Calculated properties

Within LDA, BeLiAs (P63/mmc) (lattice fixed to that of LiBeSb) is found to have a computed E_g of 1.46 eV. Within r2SCAN, C3Si2 (R3m) is found to have a m_e* of 0.41 m_0. Within LDA, SnSiO4 (C2) is found to have a m_e* of 0.60 m_0. GaInCdSe4 (I-4) ((110) in-plane biaxial strain of -1.5%) was studied in PBEsol, where its volume per atom equals 26.5 Å³ per atom. PbHfO2S (P4/mmm) was studied in PBEsol, where its formation energy from the elements equals -2.00 eV per atom. HfZr2TiO8 (C222) (+1.6% uniaxial strain along [001], other dimensions held) was studied in PET-OMat-S (machine-learned potential), where its frequency of the lowest Γ-point optical mode (negative values denote imaginary frequencies) equals 105.5 cm^-1. Within PBE+D3(BJ), W4S5Se3 (Pm) (+1% biaxial strain in (001), no Poisson relaxation) is found to have a m_e* of 0.43 m_0. Sb (P63/mmc) was studied in r2SCAN (remark: doubtful), where its DOS within ~0.4 eV of E_F equals 0.455 states/eV per atom and its relative energy vs. the Pm-3m polymorph equals 125.5 meV per atom. Zr3Ge3N8 (R3) was studied in PBEsol (remark: doubtful), where its hole effective mass (harmonic mean over directions) equals 2.506 m_0. Rb2Mg2SbBi (P4mm) was studied in PET-OMat-S (machine-learned potential), where its bulk modulus B_0 equals 18 GPa. Within LDA, PtK2F4 (Fmmm) (remark: doubtful: it relaxed to a cell whose proportions differ from the given one's by over 8%) is found to have a formation energy from the elements of -2.20 eV per atom. half-Heusler SnAuHo ((001) in-plane biaxial strain of +2%) was studied in MACE-MPA-0 (machine-learned potential), where its volume per atom equals 25.7 Å³ per atom. In experiments on unstrained SnAuHo (F-43m), the volume is 24.22 Å³/atom (diffraction). Fe3CrTa2 (Cmcm) was studied in PBE, where its formation energy from the elements equals -0.19 eV per atom. Within PBE, TaYO4 (P21/c) is found to have an a-axis length of 7.610 Å, a b lattice parameter of 5.348 Å, a c-axis length of 7.601 Å, a D_calc of 7.249 g/cm^3, a mean nearest-neighbour distance of 2.011 Å and a conventional unit-cell parameter β of 98.59 degrees. As measured, TaYO4 (phase not stated) has a density of 7.5 g/cm³ (Nb-activated phosphor). CaSeS (Cc) was studied in PBE, where its computed direct gap E_g,dir equals 0.816 eV. FeCrCl4 (Cm) ((001) in-plane biaxial strain of +1.2%) was studied in rev-vdW-DF2, where its volume per atom equals 21.3 Å³ per atom.